{"formula": "MgSc₃B₂O₄", "sg": "R3m", "xc": "PBE", "total magnetic moment per atom [μ_B/atom]": 0.0}
{"formula": "BaSrI4", "sg": "P21/m", "xc": "HSEsol", "theoretical smallest direct gap [eV]": 4.56, "theoretical band gap including spin-orbit coupling [eV]": 4.29, "volumetric mass density [g cm⁻³]": 4.54, "energy relative to competing phases [meV/atom]": 11}
{"formula": "EuSe₂", "sg": "Fddd", "xc": "the free ion's multiplets", "effective magnetic moment of the free f ion at 300 K [Bohr magnetons]": 7.9}
{"formula": "Rb3VO4", "sg": "Cmc21", "case": "no spin", "xc": "PBE", "mean atomic volume [Å³ per atom]": 21}
{"formula": "GdLu₃S₆", "sg": "P2₁/m", "xc": "r2SCAN", "remark": "the magnetic order is undecided", "highest magnetic moment on any atom [Bohr magnetons]": 6.99, "magnetization [T]": 0.37, "FM stabilisation energy against the most favourable competing order [meV per magnetic atom]": 0.0}
{"formula": "VFeNi₂", "sg": "P4/mmm", "xc": "r2SCAN", "E_form [eV per atom]": -0.1}
{"formula": "RbCr2Cl5", "sg": "P4/mmm", "xc": "PBE", "theoretical E_gap [eV]": 0.9}
{"formula": "Rb₂LiWCl₆", "sg": "Fm-3m", "xc": "r²SCAN+rVV10", "volumetric mass density [g cm⁻³]": 3.88, "energy relative to competing phases [meV/atom]": 43, "cohesion energy [eV per atom]": 3.73}
{"formula": "inverse spinel MgIn₂S₄", "sg": "Imma", "xc": "PBE", "mean atomic volume [Å³ per atom]": 23, "experiment": "MgIn2S4 (Fd-3m): volume = 21.80 Å³/atom (diffraction)"}
{"formula": "Cs₂Pt₃S₄", "sg": "P6₃/mmc", "xc": "r²SCAN+rVV10", "total magnetic moment per atom [μ_B/atom]": 0.0}
{"formula": "BeCO₃", "sg": "P3₁21", "xc": "r2SCAN", "mean atomic volume [Å³ per atom]": 9}
{"formula": "Mo₄As₂Se₁₁", "sg": "P3", "xc": "r²SCAN+D4", "theoretical E_gap [eV]": 1.4}
{"formula": "ArCaSiF6", "sg": "F-43m", "xc": "PBE", "E_form [eV per atom]": -3.0}
{"formula": "CsIr₂P₂", "sg": "I4/mmm", "xc": "r2SCAN", "volumetric mass density [g cm⁻³]": 8.56, "energy relative to competing phases [meV/atom]": -123, "density of states at the Fermi level [per eV per atom]": 0.22}
{"formula": "Cs₂NdBiO₅", "sg": "Imma", "xc": "r2SCAN", "remark": "4f levels left out", "theoretical E_gap [eV]": 0.0}
{"formula": "CuFeF₄", "sg": "I4/mcm", "xc": "r2SCAN", "highest magnetic moment on any atom [Bohr magnetons]": 3.71, "magnetization [T]": 0.00, "modulus of the electron spin polarization P(E_F) [%]": 0.0}
{"formula": "MnPdGe", "sg": "Pnma", "xc": "r2SCAN", "mean atomic volume [Å³ per atom]": 15, "experiment": "MnPdGe (P-62m): volume = 15.17 Å³/atom (diffraction)"}
{"formula": "epsilon-FeO(OH)", "xc": "r²SCAN+U", "shear elastic modulus [GPa]": 91, "Young's modulus of elasticity [GPa]": 226}
{"formula": "CaBe₂N₂", "sg": "P-3m1", "xc": "r2SCAN", "volumetric mass density [g cm⁻³]": 3.14, "energy relative to competing phases [meV/atom]": 93, "cohesion energy [eV per atom]": 5.03}
{"formula": "LuU₄N₅", "sg": "I4/mmm", "xc": "r2SCAN", "remark": "the magnetic order is undecided", "FM stabilisation energy against the most favourable competing order [meV per magnetic atom]": -4}
{"formula": "NiFe2O4", "sg": "C2", "xc": "r²SCAN+U", "E_form [eV per atom]": -1.5, "experiment": "NiFe2O4 (trevorite, Fd-3m): formation enthalpy = -258.1 kcal/mol"}
{"formula": "VMnRh₂", "sg": "Fm-3m", "xc": "PBE", "highest magnetic moment on any atom [Bohr magnetons]": 3.61, "magnetization [T]": 1.03, "modulus of the electron spin polarization P(E_F) [%]": 3, "FM stabilisation energy against the most favourable competing order [meV per magnetic atom]": 31}
{"formula": "TaBS", "sg": "P-3m1", "xc": "HSE06+D3", "mean atomic volume [Å³ per atom]": 13}
{"formula": "Fe₃SbO₆", "sg": "P1", "xc": "r²SCAN+U", "E_form [eV per atom]": -1.6}
{"formula": "Tl₄VBr₆", "sg": "Im-3m", "xc": "r²SCAN+U+rVV10", "E_form [eV per atom]": -0.9}
{"formula": "V₄Ru₃Ge", "sg": "Im-3m", "case": "nonmagnetic calculation", "xc": "r2SCAN", "E_form [eV per atom]": -0.2}
{"formula": "Si16Sb8As30Te9", "sg": "P-3", "case": "no spin", "xc": "r²SCAN+rVV10", "E_form [eV per atom]": -0.1}
{"formula": "InAlN₂", "sg": "I-42d", "xc": "DD-r²SCANH with spin-orbit coupling", "theoretical E_gap [eV]": 3.0, "experiment": "Al0.5In0.5N (alloy, wurtzite, P63mc): optical gap = 2.56 eV (film, sputtered on sapphire, degenerate n-type 10^20-10^21 cm-3, Burstein-Moss shifted)"}
{"formula": "KAgPdF₆", "sg": "I-4", "xc": "r²SCAN+rVV10", "mean atomic volume [Å³ per atom]": 16}
{"formula": "Sr₂ThTiO₆", "sg": "P2₁/c", "xc": "r2SCAN", "total magnetic moment per atom [μ_B/atom]": 0.0}
{"formula": "ZrIrP", "sg": "P-6m2", "xc": "r2SCAN", "mean atomic volume [Å³ per atom]": 17}
{"formula": "thortveitite-type Mn₂P₂O₇", "xc": "r2SCAN", "total magnetic moment per atom [μ_B/atom]": 0.0}